1. MoS3 in Imma, +2% biaxial strain in the (001) plane, other dimensions held: r2SCAN-L density of states N(E) averaged over approximately E<sub>F</sub> ± 0.2 eV 0.693 states/eV per atom
2. CdHBr in P1: PBEsol highest zone-center phonon frequency of the computed cell 4216 1/cm
3. ScCoZn in Imma: PBEsol theoretical E<sub>gap</sub> 0.0 eV
4. FeRu<sub>3</sub>Ga<sub>12</sub> in Amm2: r2SCAN+rVV10 hole conductivity effective mass (directional harmonic mean) 0.413 m₀, ΔH<sub>mix</sub> relative to FeGa<sub>3</sub> (P42/mnm) and RuGa<sub>3</sub> (P42/mnm) 4.575 meV atom⁻¹
5. ZrSi<sub>2</sub>O<sub>6</sub> in C2/m: HSE06 theoretical E<sub>gap</sub> 5.6 eV
6. Mn2SnS4 in Cmmm: AM05 maximum site-projected spin moment 4.159 μ_B
7. kesterite copper zinc tin selenide, uniaxial strain ε = -1% along [001]: HSE06 theoretical E<sub>gap</sub> 0.8 eV [experiment: unstrained Cu2ZnSnSe4 (tetragonal (kesterite or stannite), I-4): band gap = 0.95 eV (300 K, spectroscopic ellipsometry)]
8. BeCd<sub>3</sub>Se<sub>2</sub>Te<sub>2</sub> in Cmm2: HSE06 theoretical E<sub>gap</sub> 1.8 eV
9. Mo<sub>2</sub>WN<sub>6</sub> in C222: PBEsol E<sub>f</sub> -0.1 eV/atom
10. ZrAuGe<sub>2</sub> in P4/mmm: TPSS (remark: doubtful: the k-mesh, or the interpolation on it, may be too coarse) density of states N(E) averaged over approximately E<sub>F</sub> ± 0.2 eV 0.423 states/eV per atom
11. LaCeNi2O6 in R32: PBEsol density 7.533 g cm⁻³, mean nearest-neighbor separation 2.010 angstrom, cell parameter a 5.424 angstrom, cell parameter along the c axis 12.78 angstrom, mean La–neighbor distance (9 nearest neighbors) 2.583 angstrom, mean Ce–neighbor distance (9 nearest neighbors) 2.531 angstrom
12. Ta5W in P4/mmm: MACE-MPA-0 (machine-learned potential) (remark: without LO-TO splitting) highest Γ-point phonon frequency 161 1/cm
13. ordered Mg<sub>0.6</sub>Cd<sub>0.4</sub>O in C2/m: PBEsol (remark: without LO-TO splitting) highest Γ-point phonon frequency 529 1/cm
14. SrLa<sub>2</sub>InN in P4/mmm: BLYP average volume per atom 29 Å³/atom
15. InAl<sub>2</sub>GaAsBi<sub>3</sub> in Pm, pressurized to 2 GPa: r2SCAN lowest optical-branch frequency at the BZ center (negative for an imaginary mode) 13.85 1/cm
16. K2AlH5 in P4/mmm: LDA theoretical E<sub>gap</sub> 1.3 eV